Simulation summary

Q: What does r²SCAN give for MoSnO4 (P213, No. 198) (remark: without LO-TO splitting)?
A: The highest optical phonon frequency at Γ is 933 cm^-1.
As measured, MoSnO4 (P213) has a highest zone-centre phonon of 911 cm⁻¹ (nanostructure, Raman).

Q: What does PBEsol give for ScTlSnBr6 (P312, No. 149) (+0.75% strain applied along the [1-100] axis) (remark: without LO-TO splitting)?
A: The highest optical phonon frequency at Γ is 228 cm^-1.

Q: What does PET-OMat-S (machine-learned potential) give for Cs2LiInCl6 (P-3m1, No. 164) (remark: without LO-TO splitting)?
A: The highest optical phonon frequency at Γ is 309 cm^-1.
Experimentally, Cs2LiInCl6 (R-3m) has a highest zone-centre phonon of 321 cm⁻¹ (powder, Raman).

Q: What does r²SCAN give for MgCdGe2As4 (I-4) (-1% uniaxial strain along [100]) (remark: without LO-TO splitting)?
A: The highest optical phonon frequency at Γ is 297 cm^-1.

Task: estimate the r²SCAN result for La2Hf2O7 (C2/m) (remark: without LO-TO splitting).
Answer: highest optical phonon frequency at Γ 811 cm^-1
As measured, La2Hf2O7 (pyrochlore, Fd-3m) has a highest zone-centre phonon of 755 cm⁻¹ (powder, highest Raman-active mode, F2g, Raman spectroscopy).

Task: estimate the PBEsol result for Ti3Ge (I4/mmm) (remark: without LO-TO splitting).
Answer: highest optical phonon frequency at Γ 295 cm^-1

Q: What does MACE-MPA-0 (machine-learned potential) give for InAu2Bi (Pm, No. 6) (at a pressure of 8 GPa) (remark: doubtful: it relaxed to a cell whose proportions differ from the given one's by over 8%; without LO-TO splitting)?
A: The highest optical phonon frequency at Γ is 141 cm^-1.

Task: estimate the PBEsol+D4 result for GaN (shear strain of +6.75% between the [1-100] and [11-20] directions) (remark: without LO-TO splitting).
Answer: highest optical phonon frequency at Γ 693 cm^-1
As measured, unstrained GaN (P63mc) has a highest zone-centre phonon of 692 cm⁻¹ (300 K, inelastic x-ray scattering).

Q: What does MACE-MPA-0 (machine-learned potential) give for Ag2BiSbSe4 (P2/m, No. 10) (remark: without LO-TO splitting)?
A: The highest optical phonon frequency at Γ is 161 cm^-1.

Task: estimate the r²SCAN result for Pb2MgS3 (P-3m1) (remark: without LO-TO splitting).
Answer: highest optical phonon frequency at Γ 285 cm^-1

Q: What does LDA give for Rb3TeH (Pm-3m, No. 221) (remark: without LO-TO splitting)?
A: The highest optical phonon frequency at Γ is 697 cm^-1.

Q: What does PET-MAD-S 1.6 (machine-learned potential) give for Li3Sc3Ag3Al2Ga (Imm2, No. 44) (ε_biax = +1% in the (001) plane, all other strains zero) (remark: without LO-TO splitting)?
A: The highest optical phonon frequency at Γ is 380 cm^-1.

Task: estimate the PET-OMat-S (machine-learned potential) result for Lu4Au3Li (P4/mmm) (remark: without LO-TO splitting).
Answer: highest optical phonon frequency at Γ 332 cm^-1

Q: What does PET-OMAD-S (machine-learned potential) give for FeB (P-6m2) (+1.5% biaxial strain in the (11-20) plane) (remark: without LO-TO splitting)?
A: The highest optical phonon frequency at Γ is 643 cm^-1.

Q: What does PET-OMAD-S (machine-learned potential) give for In3Al2P4Sb (R3m, No. 160) ((0001) biaxial strain, ε = +1.5%) (remark: without LO-TO splitting)?
A: The highest optical phonon frequency at Γ is 427 cm^-1.

Q: What does PET-OMat-S (machine-learned potential) give for Na4Cu2PSb (Amm2, No. 38) (remark: without LO-TO splitting)?
A: The highest optical phonon frequency at Γ is 347 cm^-1.